Computed values

Calculations on orthorhombic BeSiN2 [Pna21] with AM05 yield a volume of 8 Å^3/atom. As measured, BeSiN2 (Pna21) has a volume of 8.36 Å³/atom (diffraction).
Calculations on PS4Tl3 [#62] with SCAN yield a computed band gap E_g of 2.4 eV. When it is measured, the band gap is 2.2 eV (from P K emission and absorption edges, error 0.3 eV, X-ray emission and absorption).
Calculations on Dy3Ga5O12 [#230] with r²SCAN+D3 (remark: 4f levels left out) yield a computed direct gap E_g^dir of 4.26 eV.
With PBE0, we obtain for In2Li2S6Si [#9] (at the r²SCAN equilibrium geometry) a computed band gap E_g of 4.0 eV. Experiment gives it a band gap of 3.61 eV.
Calculations on defect chalcopyrite Ga2HgSe4 with DFT (r2SCAN) yield a volume of 26 Å^3/atom.
With DFT (r2SCAN), we obtain for Bi2CdS4 [#12] a volume of 25 Å^3/atom.
Calculations on D022 TaAl3 [I4/mmm] with DFT (r2SCAN) yield a cohesive energy per atom of 5.05 eV per atom. When TaAl3 (I4/mmm) is measured, the cohesive energy is 4.79 eV per atom (DO22, derived from heat of formation).
With optB88-vdW, we obtain for Ba5O15Ta4 [#164] an enthalpy of formation of -3.3 eV per atom.
Calculations on BiO9SmW2 [#62] with revPBE yield a volume of 15 Å^3/atom. Measurements on it find a volume of 14.09 Å³/atom (293 K, diffraction).
With vdW-DF-cx, we obtain for Rh2Sm [#227] a volume of 18 Å^3/atom. Measurements on it find a volume of 17.86 Å³/atom (diffraction).
Calculations on Mn15Si26 [#122] with optB86b-vdW yield a unit cell dimension a of 5.475 Å and a cell parameter along the c axis of 64.936 Å. Experimentally, it has a = 5.525 Å (298 K).
Calculations on SrMn2As2 [P-3m1] with RPBE yield a volume of 24 Å^3/atom.
Calculations on orthorhombic O3PbSr with MS2 yield a volume of 15 Å^3/atom. When O3PbSr (Pnma) is measured, the volume is 14.54 Å³/atom (diffraction).
Calculations on kyawthuite (BiSbO4) [C2/c] with rVV10 yield a volume of 14 Å^3/atom. In the lab, it shows a volume of 12.86 Å³/atom (293 K, diffraction).
With hybrid DFT (HSE06), we obtain for ceria (CeO2) [#225] an elastic tensor component C33 of 402 GPa, an elastic tensor component C44 of 55.7 GPa and an elastic tensor component C66 of 55.7 GPa. When it is measured, the C44 is 60 GPa (fluorite, single crystal, 298 K).
Calculations on MAX-phase CGeTi2 with vdW-DF3-opt2 yield an enthalpy of formation of -0.9 eV per atom.
Calculations on K2Se6Sn2Zn [#130] with AM05 yield a unit cell dimension a of 8.361 Å and a cell parameter along the c axis of 19.585 Å. As measured, it has a = 8.151, c = 19.57 Å (293 K, diffraction).
Calculations on kagome Bi5CsTi3 with r²SCAN+D3 yield a volume of 30 Å^3/atom.
Calculations on rynersonite (CaO6Ta2) with DFT (r2SCAN) yield a static ε_r of 36. Measurements on CaO6Ta2 (phase not stated) find a static permittivity of 21.2 (ceramic, microwave frequency).
Calculations on CsO6ScSe2 [#62] with DFT (r2SCAN) yield a cohesive energy per atom of 4.57 eV per atom.
Calculations on H3NaO6Se2 [#14] (at the r²SCAN equilibrium geometry) with QSGW with the vertex yield a computed direct gap E_g^dir of 8.46 eV. In experiments on it, the optical gap is 4.9 eV (single crystal, 298 K, approximate value, optical absorption edge).
With revPBE, we obtain for Cl5Pb2Rb [#14] an enthalpy of formation of -1.4 eV per atom.
With r²SCAN+rVV10, we obtain for Cs2HgSe2 [#55] a volume of 40 Å^3/atom. When it is measured, the volume is 39.83 Å³/atom (100 K, diffraction).
Calculations on L12 FePt3 [Pm-3m] with DFT (PBEsol) yield an enthalpy of formation of -0.2 eV per atom. In experiments on it, the formation enthalpy is -82.78 kJ/mol (high-temperature direct synthesis calorimetry).